Simulation summary

SrAl2Zn2Ga2 (space group R-3m, rhombohedral) was studied in DFT-PBEsol, where its mean atomic volume equals 19.4 Å3/atom.

Within DFT-r2SCAN, Ga6P2AsSb3 (space group P3m1) (+1.2% uniaxial strain along [0001]) is found to have an energy relative to the unstrained structure of 1.378 meV/atom and a tension-positive uniaxial stress of 1.462 GPa.

Within DFT-r2SCAN, Mg2Lu3In (space group P-3m1, trigonal) is found to have a mass density of 7.608 g cm⁻³, a nearest-neighbor distance averaged over all atoms of 3.138 angstrom, a lattice constant a of 5.208 angstrom, a c of 6.395 angstrom and a mean Lu–neighbor distance (8 nearest neighbors) of 3.193 angstrom.

Experimentally, unstrained AgAlSe2 (I-42d) has a band gap of 2.55 eV. silver aluminium diselenide (AgAlSe2) (space group I-42d, tetragonal) (lattice fixed to that of AgAlS2) was studied in DFT-HSE06, where its calculated smallest direct gap equals 2.849 eV.

Ga3BP4 (space group R3m, rhombohedral) was studied in r²SCAN+D3(BJ)-ATM, where its electron band mass equals 0.24 m_e.

Within DFT-PBEsol, Ca3Zn5O8 (space group P3m1, trigonal) is found to have a mean atomic volume of 13.7 Å3/atom.

Within DFT-HSE06, Rb3K3TeS2Se3 (space group R3) is found to have a ΔHf of -1.01 eV per atom.

Hf3S4Se2 (space group P3m1, trigonal) was studied in DFT (LDA) (remark: doubtful: it includes the strain energy of another functional's geometry), where its ΔHf equals -1.57 eV per atom.